[r²SCAN+rVV10] InAsO3 [Pnma, orthorhombic], (001) surface: semi-local DFT ionization potential (IP) = 6.10 eV, electron affinity E_ea calculated with a semilocal XC functional = 3.48 eV
[r²SCAN+rVV10] ZnInGaO4 (indium gallium zinc oxide) [P21/m, monoclinic], (010) surface: semi-local DFT ionization potential (IP) = 5.79 eV, electron affinity E_ea calculated with a semilocal XC functional = 4.13 eV
[r²SCAN+rVV10] CuGaSnS4 [I-4, tetragonal], (110) surface: semi-local DFT ionization potential (IP) = 6.07 eV, electron affinity E_ea calculated with a semilocal XC functional = 4.59 eV
[r²SCAN+rVV10] cubic calcium metatantalate, (100) surface, atoms: as cut: semi-local DFT ionization potential (IP) = 6.74 eV, electron affinity E_ea calculated with a semilocal XC functional = 3.72 eV
[r²SCAN+rVV10] HgCd2Te3 [Cc, monoclinic], (010) surface, against: CdTe: semi-local DFT ionization potential (IP) = 5.40 eV, electron affinity E_ea calculated with a semilocal XC functional = 4.80 eV
[r²SCAN+rVV10] rhombohedral aluminum carbide, (0001) surface, atoms: as cut: semi-local DFT ionization potential (IP) = 3.65 eV, electron affinity E_ea calculated with a semilocal XC functional = 1.97 eV
[r²SCAN+rVV10] AgMgGaTe3 [P-4], (110) surface, against: water: semi-local DFT ionization potential (IP) = 5.34 eV, electron affinity E_ea calculated with a semilocal XC functional = 4.25 eV
[r²SCAN+rVV10] Ag2BeSiTe4 [I-4, tetragonal], (102) surface, against: CdTe (remark: a learned potential puts a cut that couldn't be used 0.06 J/m² lower): semi-local DFT ionization potential (IP) = 5.33 eV, electron affinity E_ea calculated with a semilocal XC functional = 4.08 eV
[DFT-r2SCAN] LiInSi2O6 [C2/c, monoclinic], (110) surface, atoms: as cut: semi-local DFT ionization potential (IP) = 6.82 eV, electron affinity E_ea calculated with a semilocal XC functional = 2.25 eV
[r²SCAN+rVV10] ZnO (zinc oxide), (11-20) surface: semi-local DFT ionization potential (IP) = 6.21 eV, electron affinity E_ea calculated with a semilocal XC functional = 5.02 eV [experimental value: electron affinity 4.38 eV ((11-20) face); ZnO (P63mc): ionisation energy 7.3 eV (n-type, depends on adsorbed gases)]
[r²SCAN+rVV10] ordered Ba0.0625Sr0.9375O [Im-3m, cubic], (100) surface: semi-local DFT ionization potential (IP) = 3.85 eV, electron affinity E_ea calculated with a semilocal XC functional = 0.36 eV
[r²SCAN+rVV10] CuHgInTe3 [C2221, orthorhombic], (010) surface: semi-local DFT ionization potential (IP) = 4.60 eV, electron affinity E_ea calculated with a semilocal XC functional = 4.32 eV
[r²SCAN+U] CeNi(BO3)2 [R-3, rhombohedral], (10-14) surface, against: water: semi-local DFT ionization potential (IP) = 6.79 eV, electron affinity E_ea calculated with a semilocal XC functional = 5.25 eV
[DFT-r2SCAN] CaAl2O4 (monocalcium aluminate) [P21, monoclinic], (10-1) surface, against: SiC: semi-local DFT ionization potential (IP) = 7.72 eV, electron affinity E_ea calculated with a semilocal XC functional = 2.73 eV
[DFT-r2SCAN] Zr3SnO8 [P1, triclinic], (1-10) surface (remark: from the mean of two faces 0.5 eV apart; about 1.2 eV more on a face of like energy): semi-local DFT ionization potential (IP) = 6.40 eV, electron affinity E_ea calculated with a semilocal XC functional = 2.35 eV
[r²SCAN+D3] AgGaTe2 [I-42d], (110) surface: semi-local DFT ionization potential (IP) = 5.11 eV, electron affinity E_ea calculated with a semilocal XC functional = 4.30 eV
[DFT-r2SCAN] Hf3SnO8 [P2], (001) surface, against: GaAs: semi-local DFT ionization potential (IP) = 7.58 eV, electron affinity E_ea calculated with a semilocal XC functional = 3.17 eV
[DFT-r2SCAN] MgAl2SiN4 [Pmn21, orthorhombic], (010) surface (remark: about 0.6 eV less on a face of like energy): semi-local DFT ionization potential (IP) = 5.92 eV, electron affinity E_ea calculated with a semilocal XC functional = 1.01 eV
[r²SCAN+rVV10] ZrGe2O6 [P42/mnm, tetragonal], (110) surface: semi-local DFT ionization potential (IP) = 7.87 eV, electron affinity E_ea calculated with a semilocal XC functional = 4.64 eV
[r²SCAN+rVV10] SnIrSe [Pbca, orthorhombic], (001) surface, against: InP (remark: about 0.6 eV less on a face of like energy): semi-local DFT ionization potential (IP) = 5.39 eV, electron affinity E_ea calculated with a semilocal XC functional = 4.54 eV
[DFT-r2SCAN] ordered Mg0.125Zn0.875O [P3m1, trigonal], (10-10) surface: semi-local DFT ionization potential (IP) = 6.28 eV, electron affinity E_ea calculated with a semilocal XC functional = 4.75 eV
[r²SCAN+rVV10] CaLaMgTaO6 [P21, monoclinic], (001) surface, against: GaAs (remark: from the mean of two faces 0.7 eV apart; about 1.1 eV more on a face of like energy): semi-local DFT ionization potential (IP) = 5.84 eV, electron affinity E_ea calculated with a semilocal XC functional = 1.03 eV
[r²SCAN+rVV10] BaMg2P2 [P-3m1], (11-20) surface, atoms: as cut: semi-local DFT ionization potential (IP) = 4.29 eV, electron affinity E_ea calculated with a semilocal XC functional = 2.85 eV
[r²SCAN+rVV10] wurtz-kesterite Ag2ZnSiS4, (010) surface, atoms: as cut: semi-local DFT ionization potential (IP) = 5.46 eV, electron affinity E_ea calculated with a semilocal XC functional = 3.22 eV